First-principles data

We ran mBEEF on trigonal BaIrSiO6 [P312] and found that its calculated VBM–CBM gap is 0.00 eV. We ran BEEF-vdW on tetragonal LaPt2Si2 [I4/mmm] and found that its calculated VBM–CBM gap is 0.00 eV. When LaPt2Si2 (CaBe2Ge2 type, P4/nmm) is measured, the band gap is 0 eV (a metal, no gap). We ran PBEsol+U on AuCu2VSe4 [P-42m] and found that its calculated VBM–CBM gap is 0.88 eV. When tetragonal ordered Zn0.5Cd0.25Hg0.25S [P-42m] is calculated with WC, the calculated VBM–CBM gap is 0.79 eV. We ran mBEEF on CsKScBiTe4 [P2/m] and found that its calculated VBM–CBM gap is 1.62 eV. When MgTa2O6 [P42/mnm] (-0.8% uniaxial strain along [110]) is calculated with DD-RSH-CAM, the calculated VBM–CBM gap is 5.54 eV. In the lab, MgTa2O6 (P42/mnm) shows an optical gap of 4.28 eV (at an unstated temperature, from the absorption edge in transmission, on a single crystal). When monoclinic MoPtGe [P21/m] is calculated with DFT-r2SCAN, the calculated VBM–CBM gap is 0.00 eV. We ran DFT-HSE06 on tetragonal V2MoRu [P4/mmm] and found that its calculated VBM–CBM gap is 0.00 eV. We ran PBEsol+DMFT on tetragonal Rh2MgIn [P4/mmm] and found that its calculated VBM–CBM gap is 0.00 eV. We ran vdW-DF-cx on orthorhombic TlInF2 [Imma] and found that its calculated VBM–CBM gap is 1.85 eV. We ran DD-RSH-CAM on monoclinic RbHBrI [Pm] (on the lattice of CsHBrI) and found that its calculated VBM–CBM gap is 6.39 eV. When Be3N2 [P63/mmc] (+2.4% biaxial strain in the (0001) plane, other dimensions held) is calculated with DFT-HSE06, the calculated VBM–CBM gap is 4.69 eV. Measurements on Be3N2 (Ia-3) find a band gap of 3.8 eV (film, ellipsometry). We ran r2SCAN+D3(BJ)-ATM on rhombohedral ordered HgSe0.8Te0.2 [R3m] (+2.4% uniaxial strain along [0001]) and found that its calculated VBM–CBM gap is 0.00 eV. We ran HISS on orthorhombic TaRh2 [Cmcm] (-3.6% biaxial strain in the (010) plane, other dimensions held) and found that its calculated VBM–CBM gap is 0.00 eV. When rhombohedral CaHg2Zn2Te5 [R3m] is calculated with PBE0-1/3, the calculated VBM–CBM gap is 2.14 eV. When tetragonal ordered Mg0.75Cd0.125Zn0.125S [P4/mmm] is calculated with DFT-HSE06, the calculated VBM–CBM gap is 1.25 eV.